YSc₅AlN₇ in R3m
functional: BEEF-vdW
remark: doubtful: the gap is so narrow that the bands may be crossed or inverted
calculated E_g (direct): 1.052 eV

TaNiGa in F-43m, +1% biaxial strain in the (001) plane
functional: B1WC
calculated E_g (direct): 0.669 eV
strain-induced change in total energy: 2.888 meV atom⁻¹
half-trace of the in-plane stress tensor (compression negative): 3.397 GPa

MgCdZnS₃ in R3m
functional: HSE06
calculated E_g (direct): 2.888 eV

chalcopyrite copper aluminum ditelluride
functional: M11
calculated E_g (direct): 6.520 eV
experiment: band gap = 2.06 eV

CuAu-ordered CuGaS2 in P-4m2
functional: B3PW91
calculated E_g (direct): 2.042 eV
experiment: CuGaS2 (chalcopyrite, I-42d): band gap = 2.38 eV (298 K)

Na₂HgSiS₂Se₂ in Fmm2
functional: DD-PBE0
calculated E_g (direct): 2.522 eV

LiBeAs in P4/nmm, ε_biax = -3% in the (100) plane
functional: GW (G₀W₀@PBE)
calculated E_g (direct): 1.644 eV

Na2PtSe2 in Cmc21, +1.2% uniaxial strain along [010]
functional: evGW@r²SCAN
calculated E_g (direct): 2.892 eV

YAlN₂ in P3m1, +1.5% uniaxial deformation along [11̄00]
functional: GW (G₀W₀@r²SCAN)
calculated E_g (direct): 3.454 eV

Tl₂CaGeS₄ in I4̄2m
functional: HSE06
calculated E_g (direct): 1.704 eV
harmonic average of the effective mass of holes over crystal directions: 0.642 m_e

AlBN2 in Pc, +1.5% uniaxial strain along [001], other dimensions held
functional: GW (G₀W₀@HSE06)
calculated E_g (direct): 4.920 eV

NaLi₂As in Fm3̄m, lattice parameters set to NaLi₂Sb values
functional: HSE06
calculated E_g (direct): 1.362 eV

LiLuPdSn in F4̄3m
functional: HISS+SOC
calculated E_g (direct): 1.025 eV
harmonic average of the effective mass of holes over crystal directions: 0.178 m_e

bct silicon in I4/mmm, P = 6 GPa
functional: r²SCAN0
calculated E_g (direct): 1.571 eV
experiment: Si (Fd-3m) at ambient pressure: smallest direct gap = 3.4 eV (300 K)

SnSi₃ in P4̄m2, P = 2 GPa
functional: HSE06
calculated E_g (direct): 1.031 eV

Pb₂GaNbO₆ in I4/m
functional: DD-RSH-CAM+SOC
calculated E_g (direct): 3.792 eV

Be₅STe₄ in R3m, ε_biax = +2% in the (101̄0) plane
functional: LDA
calculated E_g (direct): 1.660 eV

Li₄OI₂ in I4/mmm
functional: DD-r²SCANH
calculated E_g (direct): 6.869 eV

MgCd₂Zn₂O₅ in R3m, ε_biax = -1% in the (101̄0) plane
functional: HISS
calculated E_g (direct): 2.615 eV
strain-induced change in total energy: 1.595 meV atom⁻¹
half-trace of the in-plane stress tensor (compression negative): -1.900 GPa

Hg₃Te₂Cl₂ in I2₁3
functional: HSE06
calculated E_g (direct): 3.010 eV
experiment: smallest direct gap = 2.82 eV (295 K, absorption edge)

In5P4Sb in I-4m2, -3% biaxial strain in the (001) plane
functional: HSE12
calculated E_g (direct): 0.943 eV

Al₆Ge₅ in R3̄c
functional: r²SCAN+rVV10
calculated E_g (direct): 0.977 eV

alumina (Al₂O₃) in R3m, ε_biax = +2.4% in the (101̄0) plane
functional: M06-SX
calculated E_g (direct): 6.420 eV
experiment: unstrained Al2O3 (sapphire, R-3c): band gap = 8.86 eV (perpendicular orientation)

Mg2SeTe in I-42d, at 6 GPa
functional: PBEsol
calculated E_g (direct): 2.639 eV